First-principles data

MgZnO2 (P-4m2)
functional: HSE06@PBE
theoretical E_gap: 3.6 eV
measured: Mg0.5Zn0.5O (alloy): band gap = 4.5 eV (film)

HgZnSeTe (R3m), -2% biaxial strain in the (10-10) plane
functional: DFT (LDA)
E(ε) − E(0): 5.459 meV/atom
direction-averaged in-plane stress σ_ip (positive for tension): -1.596 GPa

silicon(IV) oxide (Ima2), (001) in-plane biaxial strain of +2%, no out-of-plane cell relaxation
functional: HSEsol
theoretical direct gap E_g,dir: 7.403 eV
measured: unstrained SiO2 (P42/mnm): optical gap = 8.75 eV (single crystal, 290 K, optical absorption threshold)

chromium monoantimonide (F-43m), at 10 GPa
functional: DFT-PBEsol
density: 6.000 g/cc
nearest-neighbor distance averaged over all atoms: 2.500 Å
d_min(Cr–any atom): 2.500 Å
measured: CrSb (P63/mmc) at ambient pressure: density = 7.11 g/cm³

IrRu (P-6m2), biaxially strained by -1% in the (10-10) plane
functional: DFT-PBEsol
average volume per atom: 13 Å^3/atom

O17Rb3Ti7V (Cm)
functional: DFT-r2SCAN
magnetization M: 0.1 μ_B/atom

YGaO3 (R32), R32 order with 57% unlike pairs
functional: MACE-MPA-0 (machine-learned potential)
formation energy from the elements: -2.7 eV per atom

ordered Sn0.5Si0.5O2 (Cmmm), biaxially strained by +0.5% in the (001) plane
functional: PET-OMAD-S (machine-learned potential)
E(ε) − E(0): 0.634 meV/atom
direction-averaged in-plane stress σ_ip (positive for tension): 2.022 GPa

beta-Si3N4 (P63/m), +2.25% biaxial strain in the (0001) plane
functional: DFT (LDA)
remark: doubtful
electron effective mass m*: 0.82 m_e
measured: Si3N4 (amorphous): electron mass = 0.5 m_e (film, approximate value)

AgGaSeTe (P3m1)
functional: DFT-PBE
electronic density of states near the Fermi level (within about 0.2 eV): 0.364 states/eV per atom
avg. Fermi velocity v_F: 6.351 10⁵ m/s

AsNbO6Sr (P312)
functional: SCAN
average volume per atom: 14 Å^3/atom

MnO6OsSr2 (P4/mmm)
functional: PET-OMat-S (machine-learned potential)
elastic constant C44: 70.62 GPa

Mg4O8SiZr (C2/m)
functional: DFT-PBE
electron effective mass m*: 0.44 m_e

Cu9Mg2Pr (P6_3/mmc)
functional: DFT (LDA)
formation energy from the elements: -0.1 eV per atom

Al8Fe4Lu (I4/mmm)
functional: DFT-PBE
cell parameter a: 8.653 Å
c-axis lattice parameter: 5.011 Å
measured: a = 8.687, c = 4.982 Å (CeMn4Al8 type)

BiLaO6Ru2 (R32)
functional: DFT-PBEsol
electronic density of states near the Fermi level (within about 0.2 eV): 0.572 states/eV per atom
spin polarization near the Fermi level: -54.13 %
largest on-site spin moment: 0.736 Bohr magnetons